Hf3V2S2Se8 (P3m1) by optB88-vdW (remark: doubtful: it includes the strain energy of another functional's geometry) -> enthalpy of formation -1.13 eV/atom
bridgmanite (magnesium metasilicate) by PBE+D3(BJ) (remark: doubtful: it includes the strain energy of another functional's geometry) -> enthalpy of formation -2.64 eV/atom; vs experiment: formation enthalpy = -1457 kJ/mol (Mg-perovskite, 298 K)
VSi5C6 (P3m1), spin-polarized, FM by DFT-PBE (remark: doubtful: it includes the strain energy of another functional's geometry) -> enthalpy of formation -0.16 eV/atom
PbBeSSe (P63mc) by rev-vdW-DF2 -> enthalpy of formation -0.59 eV/atom
In2AlP3 (P3m1) by PET-OMat-S (machine-learned potential) -> enthalpy of formation -0.34 eV/atom
α-Si3N4 (P31c) by DFT-r2SCAN (remark: doubtful: it includes the strain energy of another functional's geometry) -> enthalpy of formation -1.28 eV/atom; vs experiment: formation enthalpy = -828.9 kJ/mol (α)
ordered Mg0.2Hg0.2Zn0.6Se (R3m) by PET-MAD-S 1.6 (machine-learned potential) -> enthalpy of formation -0.84 eV/atom
ordered NiCd0.5Zn0.5O2 (Cm) by DFT-PBE (remark: not the ground state) -> enthalpy of formation -0.77 eV/atom
Zr2VSnSe8 (P-3m1) by DFT-r2SCAN (remark: doubtful: it includes the strain energy of another functional's geometry) -> enthalpy of formation -1.06 eV/atom
Hf3Ta2S2Se8 (Cm) by PBE+D3(BJ) -> enthalpy of formation -1.17 eV/atom
3R-tungsten disulfide (R3m) by vdW-DF-cx -> enthalpy of formation -1.03 eV/atom; vs experiment: WS2 (P63/mmc): formation enthalpy = -259.41 kJ/mol (298 K)
AlMoCo2 (Cmmm) by PET-OMat-S (machine-learned potential) -> enthalpy of formation -0.15 eV/atom
Ca2LaFeO6 (R-3) by DFT-PBE -> enthalpy of formation -2.39 eV/atom
PbZnTe2 (R3m) by PET-OMAD-S (machine-learned potential) -> enthalpy of formation -0.23 eV/atom
LiBe2CdGe (P4/nmm) by DFT-PBE -> enthalpy of formation 0.27 eV/atom
potassium disilicate (I41/a) by PBE+D3(BJ) (remark: doubtful: it includes the strain energy of another functional's geometry) -> enthalpy of formation -2.62 eV/atom; vs experiment: K2Si2O5 (phase not stated): formation enthalpy = -2.889 eV/atom (298 K)
PbGe5Si10 (P1) by PET-MAD-S 1.6 (machine-learned potential) -> enthalpy of formation 0.08 eV/atom
Mg4PCl5 (P-62m) by DFT-PBE -> enthalpy of formation -1.48 eV/atom
ordered AlP0.8As0.2 (I-4) by PET-OMAD-S (machine-learned potential) -> enthalpy of formation -0.54 eV/atom
CuS (P42/mmc) by MACE-MPA-0 (machine-learned potential) -> enthalpy of formation -0.13 eV/atom; vs experiment: CuS (hexagonal, P63/mmc): formation enthalpy = -53 kJ/mol
ordered Ga1.5Al0.5NP (Cmm2) by DFT-PBEsol -> enthalpy of formation -0.40 eV/atom
RbBiTe2 (P63/mmc) by MACE-MPA-0 (machine-learned potential) -> enthalpy of formation -0.65 eV/atom
B4N3As (P3m1) by DFT-PBEsol -> enthalpy of formation -0.43 eV/atom
Sr3CdPtO6 (R-3c) by MACE-MPA-0 (machine-learned potential) -> enthalpy of formation -2.10 eV/atom
potassium phosphide (P63/mmc) by PET-OMAD-S (machine-learned potential) -> enthalpy of formation -0.22 eV/atom
GdPrNi7P4 (Pmn21) by PBE+U -> enthalpy of formation -0.85 eV/atom
GeBi2Se2Te2 (R3m) by PET-MAD-S 1.6 (machine-learned potential) -> enthalpy of formation 0.00 eV/atom
Pb2SnSe2Te (Immm) by DFT-PBE -> enthalpy of formation -0.46 eV/atom
FeCrB7C (Pm) by DFT-PBE (remark: doubtful: it includes the strain energy of another functional's geometry) -> enthalpy of formation -0.09 eV/atom
cubic strontium zirconate by LAK (remark: doubtful: it includes the strain energy of another functional's geometry) -> enthalpy of formation -3.60 eV/atom; vs experiment: SrZrO3 (orthorhombic perovskite, Pnma): formation enthalpy = -1768 kJ/mol (powder, 298.15 K, emf third-law analysis combined with binary oxide data)
Ta2O5 (Cmmm) by DFT-r2SCAN (remark: doubtful: it includes the strain energy of another functional's geometry) -> enthalpy of formation -3.10 eV/atom; vs experiment: Ta2O5 (β, orthorhombic): formation enthalpy = -2047.3 kJ/mol
ordered Nb0.5Ta0.5N (P-6m2) by DFT-r2SCAN -> enthalpy of formation -1.37 eV/atom